Calculated properties

K₂Ni₄Zn₂O₇ [P4₂/mnm] was studied in r²SCAN, where its max. atomic spin moment m_s equals 1.630 μB.
PbSiGe₂ [R3m] (+0.8% uniaxial strain parallel to [0001]) was studied in PBE, where its V/N equals 27 Å³ per atom.
Experimentally, MgS (Fm-3m) has a volume of 17.61 Å³/atom (diffraction). rock-salt MgS [Fm-3m] was studied in PET-MAD-S 1.6 (machine-learned potential), where its V/N equals 18 Å³ per atom.
In experiments on AlN (P63mc), the volume is 10.43 Å³/atom (diffraction). Within PBE+D3, zinc blende aluminium nitride is found to have a V/N of 11 Å³ per atom.
Within PET-OMat-S (machine-learned potential), RbCuGaN₂ [P4̄m2] is found to have a V/N of 18 Å³ per atom.
Within PBE, Pt₂NiCd [C2/m] (biaxial ε_∥ = +1%, (010) plane) is found to have a V/N of 16 Å³ per atom.
Within PET-MAD-S 1.6+D3(BJ) (machine-learned potential), SiGe5N8 [Pm] (+1.5% biaxial strain in the (001) plane) is found to have an energy relative to the unstrained structure of 6.110 meV atom⁻¹ and an average in-plane stress (σ_xx + σ_yy)/2 (tensile > 0) of 5.443 GPa.
Within PBEsol, CoCuAl [F4̄3m] (biaxial ε_∥ = +1.5%, (111) plane) is found to have a computed bandgap of 0.0 eV.